{"compound": "CuZnO2 (copper zinc oxide)", "space_group": "P-4m2, #115", "method": "r²SCAN", "density of states within about 0.2 eV of the Fermi level [states/eV per atom]": 0.563}
{"compound": "In3P2As", "space_group": "Cm, #8", "method": "GFN1-xTB (tight binding)", "volume [Å³/atom]": 27.0}
{"compound": "Cr-Fe-Sn compound Cr3Fe3Sn2", "space_group": "P-6m2, #187", "method": "GGA-PBEsol", "computed band gap [eV]": 0.00}
{"compound": "Sn3C2Ge", "space_group": "P63mc", "method": "GGA-PBEsol", "volume [Å³/atom]": 19.5}
{"compound": "ZnSnO2 (zinc tin oxide)", "space_group": "P4mm, #99", "method": "r²SCAN", "remark": "doubtful", "hole mass (harmonic mean over directions) [m_e]": 1.100}
{"compound": "Ta-W-Al compound TaWAl10", "space_group": "P312, #149", "method": "EAM (force field)", "volume [Å³/atom]": 16.8}
{"compound": "Ga4GeTe7", "space_group": "P-3m1, #164", "system": "on the lattice of Sc4GeTe7", "method": "r2SCAN+rVV10", "mean distance to the nearest neighbour [Å]": 2.815, "mean distance from the Ga site to its 6 nearest neighbours [Å]": 2.916}
{"compound": "WTiSi2", "space_group": "Imm2", "system": "-1% uniaxial strain along [001]", "method": "GGA-PBEsol", "lattice constant a [Å]": 3.091, "lattice constant b [Å]": 7.868, "lattice constant c [Å]": 4.721, "density [g/cm³]": 8.326, "mean distance to the nearest neighbour [Å]": 2.568, "shortest distance from W to its first shell of neighbours [Å]": 2.565}
{"compound": "BaHfSb2S2", "space_group": "P4mm, #99", "method": "GGA-PBE", "volume [Å³/atom]": 26.1}
{"compound": "Cu3Zn3OS5", "space_group": "P3m1, #156", "system": "at 2 GPa", "method": "DFT-LDA", "volume [Å³/atom]": 15.6}
{"compound": "orthorhombic germanium monosulfide", "space_group": "Pnma, #62", "method": "rev-vdW-DF2", "volume [Å³/atom]": 21.0, "measured": "volume 20.48 Å³/atom (diffraction)"}
{"compound": "wurtzite indium(III) antimonide", "method": "GGA-PBE", "elastic constant C44 [GPa]": 15.65, "Poisson's ratio (Hill average)": 0.282, "Vickers hardness (empirical estimate) [GPa]": 2.842, "longitudinal speed of sound in a polycrystal [km/s]": 3.409, "transverse speed of sound in a polycrystal [km/s]": 1.879, "elastic Debye temperature [K]": 187.4, "measured": "InSb (F-43m): longitudinal speed of sound 3.7 km/s, transverse speed of sound 1.91 km/s (293 K); InSb (sphalerite, F-43m): Poisson's ratio 0.27, Knoop hardness 2.2 GPa (25 g load); InSb (zincblende, F-43m): Debye temperature 200 K (0 K)"}
{"compound": "Hf-Ir compound HfIr2", "space_group": "Fd-3m, #227", "method": "GGA-PBEsol", "bulk modulus [GPa]": 281}
{"compound": "GeSi5N8", "space_group": "Pm, #6", "system": "-1% uniaxial strain along [100]", "method": "GFN1-xTB (tight binding)", "volume [Å³/atom]": 11.5}
{"compound": "PbGe3Se4", "space_group": "Pm", "system": "+3% biaxial strain in the (001) plane, other dimensions held", "method": "GW (G0W0 from PBE)", "computed smallest direct gap [eV]": 1.343}
{"compound": "GeHf2N4", "space_group": "P21/m, #11", "method": "GGA-PBEsol", "static dielectric constant": 14.5}